Computed values

| Compound | Symmetry | Case | experimental value | Theory | Remark | Result |
|---|---|---|---|---|---|---|
| antifluorite rubidium telluride | - | - | - | DFT-PBEsol | doubtful | mh* (harmonic average over directions) 2.163 m_0 |
| wurtzite cadmium selenide | - | - | electron mass 0.13 m_e (at Γ) | GLLB-SC | - | electron band mass 0.10 m_0 |
| gallium arsenide | - | - | volume 22.59 Å³/atom (diffraction) | DFT-PBEsol | - | volume per atom 23 Å³/atom |
| CdHgSSe | P3m1 | - | - | PET-OMAD-S (machine-learned potential) | - | elastic modulus C44 11.94 GPa; isotropic Poisson ratio (VRH) 0.380; vL (polycrystal) 3.308 km/s; speed of sound (shear waves, polycrystal) 1.457 km/s; Debye temperature ΘD from the average sound velocity 163.9 K |
| IrRh₃ | Pm3̄m | - | - | DFT-PBEsol | - | D_calc 15.26 g/cc; average nearest-neighbour interatomic distance 2.681 Å; a-axis lattice constant 3.791 Å; average distance from Ir to its 12 nearest neighbors 2.681 Å; average distance from Rh to its 12 nearest neighbors 2.681 Å |
| Ag₂ZnGe | F4̄3m | at the lattice parameters of Li₂ZnGe | - | PET-OMat-S (machine-learned potential) | - | elastic modulus C11 159.0 GPa; elastic modulus C12 211.6 GPa; elastic modulus C44 42.91 GPa |
| wurtzite magnesium sulfide | - | - | MgS (Fm-3m): volume 17.61 Å³/atom (diffraction) | vdW-DF-cx | - | volume per atom 23 Å³/atom |
| ZnHgSe2 | P3m1 | on the lattice of CdHgSe2 | - | HSE06+D3(BJ) | - | calculated bandgap energy 0.5 eV |
| ordered CdS₀.₅Te₀.₅ | P4̄m2 | (001) plane strained biaxially by +1.5% | - | DFT-PBEsol | - | G_VRH 14.99 GPa; E_Hill 40.72 GPa; elastic modulus C11 75.42 GPa; elastic modulus C12 29.98 GPa; elastic modulus C13 41.65 GPa |
| hcp Cd | P63/mmc | - | Debye temperature 164 K (calorimetric, from specific heat at moderately high temperatures) | DFT-PBEsol | doubtful: the k-mesh, or the interpolation on it, may be too coarse | Debye temperature ΘD from the average sound velocity 129.3 K |
| ordered Hf₀.₅Ti₀.₅O₂ | I4₁/amd | - | - | DFT (r2SCAN) | - | volume per atom 12 Å³/atom |
| ordered In₀.₂₅Al₀.₇₅As | P4̄3m | - | - | DFT-PBEsol | without LO-TO splitting | highest-frequency Γ mode without LO–TO splitting 360 cm⁻¹ |
| B2 ruthenium aluminide | Pm3̄m | - | - | DFT (r2SCAN) | - | EPC constant λ 0.389; electron mean free path at room temperature 8.750 nm |
| CsCl-type ZrRu | - | - | volume 17.16 Å³/atom (diffraction) | DFT (LDA) | - | volume per atom 17 Å³/atom |
| cubic aluminum phosphide | - | - | thermal conductivity 90 W/(m K) (zincblende, 298 K) | PET-OMat-S (machine-learned potential) | - | κl,avg (300 K) 91.40 W m⁻¹ K⁻¹; lattice thermal conductivity (κxx + κyy + κzz)/3 at room temperature with one isotope per element 91.40 W m⁻¹ K⁻¹ |
| TaNb | Pm-3m | - | - | PET-OMAD-S (machine-learned potential) | - | bulk modulus B0 160 GPa |
| TiRhIrAl | P4mm | - | - | DFT (LDA) | - | density of electronic states g(E) within roughly 0.2 eV on either side of the Fermi level 0.793 states/eV per atom; mean magnitude of the group velocity on the Fermi surface 3.055 10⁵ m/s |
| delafossite CuRhO₂ | R3̄m | (0001) biaxial strain, ε∥ = +1.6%, ε⊥ = 0 | - | optB88-vdW | - | calculated Eg^dir 1.032 eV |
| Ti₂Ag | I4/mmm | (001) plane strained biaxially by -1.5% | - | DFT-PBE | - | density of electronic states g(E) within roughly 0.2 eV on either side of the Fermi level 0.780 states/eV per atom; mean magnitude of the group velocity on the Fermi surface 3.096 10⁵ m/s; ΔE vs. the undeformed cell 2.279 meV per atom; mean in-plane stress σ∥ (positive = tensile) -1.140 GPa |
| rutile osmium dioxide | - | 7.5 GPa | - | DFT-PBEsol | - | volume strain εV -2.310 % |
| rhombohedral aluminum carbide | - | 10 GPa | Al4C3 (R-3m): highest zone-centre phonon 864 cm⁻¹ (the highest of six Raman-active modes, at room temperature, by Raman spectroscopy, on a powder) | DFT-PBEsol | without LO-TO splitting | highest-frequency Γ mode without LO–TO splitting 913 cm⁻¹ |
| Al₃P₂Sb | I4̄m2 | at the lattice parameters of Ga₃P₂Sb | - | DFT-PBEsol | doubtful | electron band mass 0.31 m_0 |
| RbLiS | P4/nmm | - | - | PBEsol0 | - | calculated bandgap energy 4.6 eV |
| HfNbC2 | P4/mmm | - | - | DFT-PBEsol | - | volume per atom 12 Å³/atom |
| InAl₂As₃ | I4̄m2 | - | - | DFT-PBEsol | without LO-TO splitting | highest-frequency Γ mode without LO–TO splitting 368 cm⁻¹ |
| β-tin Si | I41/amd | - | - | DFT-PBEsol | - | density of electronic states g(E) within roughly 0.4 eV on either side of the Fermi level 0.381 states/eV per atom; highest Γ-point phonon frequency of the simulation cell 357.9 cm⁻¹ |
| Nb₃Ru₂Al | P4/mmm | - | - | DFT-PBEsol | - | resistivity ρ at 300 K 42 uOhm cm |
| ZrPtGe | F4̄3m | (111) plane strained biaxially by +1% | - | GW (G0W0@PBE) | - | calculated Eg^dir 2.298 eV |
| wurtzite mercury selenide | - | - | HgSe (F-43m): shear modulus 14.8 GPa (isotropic average of measured elastic constants) | DFT-PBEsol | - | G_VRH 13.99 GPa; E_Hill 38.44 GPa; elastic modulus C11 71.07 GPa; elastic modulus C12 45.11 GPa; elastic modulus C13 36.16 GPa; elastic modulus C33 81.51 GPa |
| GaBPSb | P3m1 | (0001) plane strained biaxially by +3% | - | DFT-PBEsol | - | bulk modulus B0 72 GPa |
| CsBr₂F | P4/mmm | (001) plane strained biaxially by +1% | - | HSE06@PBE | - | calculated Eg^dir 3.179 eV |
| ordered Ge₀.₂₅Si₀.₇₅ | P3m1 | (0001) biaxial strain, ε∥ = -3%, ε⊥ = 0 | - | GW (G0W0@PBE) | - | calculated bandgap energy 0.8 eV |